* Ta16GeC8As7 (P-6m2): r2SCAN density 13.13 g/cm³, energy above competing phases 4 meV/atom, cohesive energy 7.28 eV/atom, states at Fermi level 0.29 per eV per atom
* Ta8Nb8C6F (P3m1), spin polarization neglected: r2SCAN formation energy -0.47 eV per atom
* (210)-oriented A15 Zr3Sn surface: r2SCAN work function 3.81 eV
* Ti8C2N3 (R-3m): r2SCAN shear modulus 116 GPa, Young's modulus 291 GPa
* (100)-oriented Fe11Rh5 surface (P4/mmm): r2SCAN surface energy 2.57 J/m²
* afwillite (Ca3Si2O6(OH)2·2H2O): HSE06 calculated least direct gap 6.63 eV
* In5Te6 (C2/m): r²SCAN+rVV10 bulk modulus 44 GPa
* delafossite CuAlO2 (R-3m): r2SCAN volume 9.9 Å³ per atom [expt.: volume 10.04 Å³/atom (diffraction)]
* alpha-Al2O3 (R-3c): an optimally tuned hybrid (PBE-based) calculated excess of the least direct gap over the band gap, by the optimally tuned hybrid 0.00 eV, tuned share of exact exchange at short range 35.5 %, spread of the Wannier function that it's tuned on 0.83 Å²
* Ta3Nb2Re (Cmmm): r²SCAN+rVV10 shear modulus 66 GPa, Young's modulus 180 GPa
* Cu2ZnGeTeS3 (Cm): r2SCAN shear modulus 33 GPa, Young's modulus 86 GPa
* Mg3CdS4 (P-4m2): DD-r²SCANH with spin-orbit coupling excess of the least direct gap over the band gap by DD-r2SCANH 0.00 eV
* BiTa3O9 (P2_1/m): r²SCAN+rVV10 net magnetic moment 0.00 μB per atom
* Ba2Bi2O5 (P21/c), interstitial Co: r²SCAN, against HSE06's band edges defect's donor level, below the conduction-band bottom 0.34 eV, defect's acceptor level, above the valence-band top 2.92 eV, defect's deepest level, from the nearer band edge 1.02 eV
* AgCu8B8C31N32 (Cm): r²SCANh calculated band gap 1.25 eV
* Ti3SiC2 (P6_3/mmc): PBEsol calculated band gap 0.00 eV [expt.: band gap 0 eV (a metal, no gap)]